Calculations on the (110) surface plane of RhRuZr4 [P4/mmm] (slab thickness = 9.3 Å) with rMS-RPBEl yield a near-Fermi-level density of states (DOS, window half-width ≈ 0.2 eV) of 0.923 states/eV per atom.
With rVV10, we obtain for As substituting for P (AsP) (site 3 of 3) in In7NP6 [Cm] (1/12 substitution) a theoretical E_LUMO − E_HOMO of 0.000 eV.
With rVV10, we obtain for a two-dimensional (2D) nanosheet of MoS6SnW [Cm] (1L) (remark: doubtful: the gap is so narrow that the bands may be inverted) an effective mass of electrons of 0.55 m_0.
With DFT-HSE06, we obtain for Bi substituting for Te (next to 4 Cd) in Cd2Zn2SeTe3 [P-4m2] (1 in 12) a theoretical E_LUMO − E_HOMO of 0.000 eV and a largest single-site spin moment (m_max) of 0.308 μB.
With r2SCAN-L, we obtain for La3Pt4 [R-3] a near-Fermi-level density of states (DOS, window half-width ≈ 0.4 eV) of 0.511 states/eV per atom.
Calculations on the (0001) surface of CrAl3 [P63/mmc] (9.1 Å film) with DFT-r2SCAN (remark: doubtful) yield a surface energy per unit area of 1.11 J m⁻².
Calculations on a neutral vacant Mo site (VMo) in CMo2N2Ta [P-6m2] (24-atom host supercell, chemical potentials taken from the elemental phases) with DFT-r2SCAN yield a ΔEf of 3.35 eV.
With DFT-r2SCAN, we obtain for B substituting for C (BC) (next to 3 Hf and 3 Zr) in C2Hf4N5Zr3 [Cm] (1/6 substitution) a substitutional energy of 1.11 eV.
With DFT-r2SCAN, we obtain for InLaNi [P-62m] an atomic volume of 22.3 Å3/atom.
With PET-OMAD-S+D3(BJ) (machine-learned potential), we obtain for S10Sn4Zr [C2/m] a min. optical phonon freq. at Γ (imag. as negative) of 50.42 cm^-1.
With PET-MAD-S 1.6 (machine-learned potential), we obtain for a neutral P vacancy in Ca2Au2PSb [P3m1] (24-atom cell, from the pure elements) a ΔEf of 2.23 eV.
Calculations on the (100) surface of Ba2Sr3Pd [Immm] (11.0 Å film) with HSEsol yield a theoretical electronic band gap of 0.00 eV.
Calculations on Sb substituting for Te (SbTe) (site 2 of 2) in Cd3SeTe2 [P6_3mc] (1/12 substitution) with DFT-r2SCAN yield a unit-cell edge length a of 4.520 Å, a lattice parameter c of 22.40 Å, an average nearest-neighbor distance at the 4-coordinate dopant site of 2.771 Å and a volume change per atom of -0.148 %.
Calculations on a two-dimensional (2D) nanosheet of AcFI2 with TASK yield an electron affinity of 2.17 eV.
Calculations on the (100) surface plane of ordered Mg0.2Zn0.8Se [I-4] (slab thickness = 18.0 Å) with HSEsol yield a valence band maximum below the vacuum level of 6.36 eV.
Calculations on the (10-10) surface plane of B6ScV2 [P6/mmm] (slab thickness = 9.1 Å) with DFT-PBEsol yield a near-Fermi-level density of states (DOS, window half-width ≈ 0.2 eV) of 0.351 states/eV per atom.
With PET-MAD-S 1.6 (machine-learned potential), we obtain for ordered NbRhAs0.5P0.5 [P2_1/m] a G_VRH of 67.09 GPa, a VRH-averaged elastic modulus E of 181.7 GPa, a maximum zone-centre phonon frequency ω_max of the modelled cell of 388.6 cm^-1, a mixing energy relative to NbRhP and NbRhAs in the Pnma structure of -5.204 meV/atom, a ν (Hill average) of 0.354 and an aggregate compressional wave velocity VP of 5.662 km s⁻¹.
With DFT-r2SCAN, we obtain for NbTe4 [P4/mcc] a maximum zone-centre phonon frequency ω_max of the modelled cell of 219.6 cm^-1.
With DFT-PBEsol, we obtain for HgIn4Te3 [P2/c] (remark: without LO-TO splitting) a top zone-centre optical mode of 119 cm^-1.
With DFT-r2SCAN, we obtain for Ti substituting for Hf (TiHf) in AlHfPd5 [P4/mmm] (doped with 25% titanium) a unit-cell edge length a of 3.995 Å, a lattice parameter c of 6.906 Å, an average nearest-neighbor distance at the 12-coordinate dopant site of 2.780 Å and a volume change per atom of -0.920 %.
With r2SCAN+D3(BJ), we obtain for the (001) surface plane of ordered In0.5Ga0.5AlO3 [C2/c] (slab thickness = 5.2 Å) a surface energy per unit area of 1.35 J m⁻².
Calculations on a neutral interstitial H atom (H_i) in NiSn2 [Fm-3m] (24-atom host supercell, Sn-rich regime) with DFT-r2SCAN yield a ΔEf of 1.09 eV.
Calculations on the (10-11) surface plane of CoNi [R-3m] (slab thickness = 8.5 Å) with DFT-r2SCAN yield a near-Fermi-level density of states (DOS, window half-width ≈ 0.2 eV) of 0.954 states/eV per atom, a spin polarization P close to the Fermi level of -70.83 % and a largest single-site spin moment (m_max) of 2.026 μB.
Calculations on a neutral Sb vacancy (site 4 of 6) in Ga5Al3As2Sb6 [Pm] (32-atom cell, from the pure elements) with PET-MAD-S 1.6+D3(BJ) (machine-learned potential) yield a ΔEf of 3.26 eV.
Calculations on Ge substituting for Te in rock-salt SnTe [Fm-3m] (1 in 16) with DFT-r2SCAN (remark: doubtful) yield a substitutional energy of 1.72 eV.
Calculations on the (100) surface of Na3GaI4 [I4/mmm] (16.0 Å film) with HSE12 yield an electron affinity of 2.20 eV.
With SOGGA, we obtain for a (010) film of Sc5HfZn6 (about 14 Å thick ({110} on the underlying cubic axes), with Lu for the outermost Sc) an E_vac − EF of 3.61 eV.
With TM, we obtain for Ag substituting for Al (AgAl) in AlNbRu2 [Fm-3m] (1/8 substitution) a near-Fermi-level density of states (DOS, window half-width ≈ 0.4 eV) of 0.394 states/eV per atom.
With DFT-r2SCAN, we obtain for neutral antisite Cu on the Si sublattice (CuSi) in ordered ZrCuGe0.5Si0.5Sb [P-4m2] (32-atom host supercell, chemical potentials taken from the elemental phases) a ΔEf of 0.97 eV.
With DFT-PBEsol, we obtain for the (11-20) surface plane of Ru [R-3m] (slab thickness = 5.4 Å) a theoretical electronic band gap of 0.00 eV. Experimentally, bulk Ru (P63/mmc) has a band gap of 0 eV (a metal, no gap).
Calculations on a (001)-oriented slab of F8Ni2Pt (film thickness ~8 Å, plane indexed on the ordered lattice, H replacing the outermost F atoms) with DFT-r2SCAN yield a largest single-site spin moment (m_max) of 1.772 μB.
Calculations on In substituting for Ru (InRu) in B2 RuSi (1/16 substitution) with rMS-RPBEl yield a substitutional energy of 5.56 eV.